DFT results

Crystal & Space group & System & Method & Result & experimental value \\
\hline
PdPtSi$_2$ & Pmc2$_1$ & (010) surface, 12.0 Å thick film & PBEsol & surface energy per unit area 2.24 J m-2 & - \\
Al$_3$AsP$_2$ & P3m1 & point defect $\mathrm{Cu_{i}}^{0}$, 24 atoms per supercell, pure elements as reference & PBE & E$_f$ 1.79 eV & - \\
TiSiO4 & Cmmm & (100) surface, 6.3 Å film & PBE & theoretical direct band gap 3.357 eV & - \\
WC-type MoN & P-6m2 & (11-20) surface, 10.0 Å film & PBEsol & surface energy per unit area 2.24 J m-2 & - \\
C$_3$Ge$_5$Si$_2$ & R3m & (11$\bar{2}$0) surface, 5.2 Å thick film & PET-OMat-S (machine-learned potential) & surface energy per unit area 0.71 J m-2 & - \\
delafossite CuRhO2 & R-3m & (11-20) surface, 7.7 Å film & r2SCAN & surface energy per unit area 1.55 J m-2 & - \\
AlIn$_5$N$_6$ & P3m1 & - & r2SCAN & theoretical max. energy gap near E$_F$ 0.395 eV; theoretical gap between the highest occupied and lowest unoccupied levels 0.395 eV & - \\
clinopyroxene GeMgO$_3$ & C2/c & (001) surface, 7.6 Å thick film & vdW-DF2 & valence band maximum below the vacuum level 6.74 eV & - \\
PbSe & - & (001) thin film, with a thickness of about 9 Å & HSE06@PBE & valence band maximum below the vacuum level 4.64 eV & - \\
BaOSZn & Cmcm & - & MACE-MPA-0 (machine-learned potential) & V/N 20.2 Å^3/atom & volume 19.47 Å³/atom (240 K, diffraction) \\
CGe$_3$Si$_2$ & P3m1 & point defect $\mathrm{Ga_{Si}}$ (next to 4 Ge), 1 in every 8 substituted & r2SCAN & electronic density of states near the Fermi level (within about 0.4 eV) 0.124 states/eV per atom & - \\
MoSe$_2$ & - & vanadium substitutional on molybdenum in a sheet, x_V = 25% & r2SCAN & net spin magnetisation per cell 1 μ_B; largest atomic spin magnetic moment 0.751 μ_B & - \\
AlCu & C2/m & - & PBE & lattice parameter along the a axis 4.831 Å; lattice constant b 2.789 Å; unit-cell edge length c 8.479 Å & - \\
NbSSe & - & point defect $\mathrm{Bi_{Nb}}$ in a sheet, x_Bi = 8.33% & PBEsol & thickness between the outermost atoms 3.365 Å; average distance from the dopant site to its 6 nearest neighbors 2.796 Å; relative variation of the area per atom 2.716 % & - \\
Al$_6$As$_5$P & Pm & - & PET-MAD-S 1.6 (machine-learned potential) & transverse elastic wave velocity in the polycrystal 3.426 km/s; elastic-constant Debye temperature T$_D$ 401.2 K & - \\
Ge$_2$Si$_2$TaW & C2/m & (100) surface, 16.4 Å thick film & PBE & surface energy per unit area 1.71 J m-2 & - \\